Calculations on LiScS2 (space group R3m) with DFT-PBE (remark: doubtful) yield a harmonic mean of the directional hole effective masses of 1.572 m_0.
Calculations on NiSi (space group Pmmn) (at 4 GPa) with DFT-PBE yield an a-axis lattice constant of 2.980 Å, a cell parameter along the b axis of 3.269 Å, a unit-cell edge length c of 4.695 Å, a mass density of 6.301 g cm⁻³, a mean distance to the closest neighbouring atom of 2.345 Å and a minimum first-shell distance around Ni of 2.345 Å. Experiment gives NiSi (Pmmn) a = 3.027 Å (powder XRD, on the paper's own axes). Experiment gives NiSi (Pnma) at ambient pressure a density of 5.99 g/cm³.
Calculations on Ta$_{3}$Nb$_{3}$C$_{2}$N$_{4}$ (space group #8) (at a pressure of 5 GPa) with DFT (r2SCAN) yield a mean density of states in a window of roughly ±0.4 eV centred on E$_{F}$ of 0.323 states/eV per atom.
Calculations on InGa2P3 (space group P63mc) with DFT (r2SCAN) yield a Debye temperature from elastic constants of 384.7 K.
Calculations on LiFeAsO$_{4}$ (space group #82) with DFT-PBE yield a ΔH$_{f}$ of -1.39 eV atom⁻¹.
Calculations on ScGaN$_{2}$ (space group #123) with DFT-PBEsol yield a mean atomic volume of 10.5 Å³ per atom.
With DFT-PBEsol, we obtain for α-Si$_{3}$N$_{4}$ ((0001) plane strained biaxially by -3.6%, remaining dimensions unchanged) a mean distance to the closest neighbouring atom of 1.696 Å, a minimum first-shell distance around Si of 1.687 Å and a longest Si–X distance (X = first-shell neighbor) of 1.719 Å.
With PW91, we obtain for ZnHfO3 (space group R3c) a harmonic mean of the directional hole effective masses of 2.703 m_0.
Calculations on an atomically thin sheet of PbHgSe$_{2}$ (both in-plane lattice constants changed by -1.5%) with DFT-PBEsol yield an electron affinity χ of 5.02 eV.
With r²SCAN+rVV10, we obtain for AlGaO$_{3}$ (space group #62) (lattice parameters set to ScGaO$_{3}$ values) (remark: doubtful) a harmonic mean of the directional hole effective masses of 1.294 m_0.
With PET-OMat-S (machine-learned potential), we obtain for HfZrO$_{4}$ (space group #11) (ε_[100] = -0.5%, uniaxial) an E$_{strain}$ of 0.230 meV atom⁻¹ and a stress along the uniaxial loading direction (positive for tension) of -1.303 GPa.
Calculations on Al$_{5}$P$_{4}$As (space group #82) with DFT-PBEsol (remark: doubtful) yield an electron effective mass of 0.31 m_0.
Calculations on HgZrTa2O8 (space group Cm) with SevenNet-0+D3(BJ) (machine-learned potential) yield a lowest zone-centre optic mode frequency (negative when imaginary) of 28.38 1/cm.
Calculations on Y$_{2}$CaSe$_{4}$ (space group #156) (at a pressure of 1.5 GPa) with DFT-PBEsol yield a mean atomic volume of 33.1 Å³ per atom.
Calculations on Zn$_{2}$Cd$_{4}$SeTe$_{5}$ (space group #25) ((010) plane strained biaxially by +2.4%, remaining dimensions unchanged) with DFT (r2SCAN) yield a mean distance to the closest neighbouring atom of 2.751 Å, a minimum first-shell distance around Cd of 2.719 Å and a longest Cd–X distance (X = first-shell neighbor) of 2.873 Å.
Calculations on SiSe$_{2}$ (space group #122) (lattice parameters set to GeSe$_{2}$ values) with DFT-PBE yield an elastic modulus C$_{13}$ of 11.85 GPa, an elastic modulus C$_{33}$ of 32.35 GPa, an elastic modulus C$_{44}$ of 17.71 GPa, an isotropic Poisson ratio (VRH) of 0.145, a polycrystalline P-wave velocity of 2.946 km s⁻¹ and an isotropic aggregate V$_{S}$ of 1.898 km s⁻¹.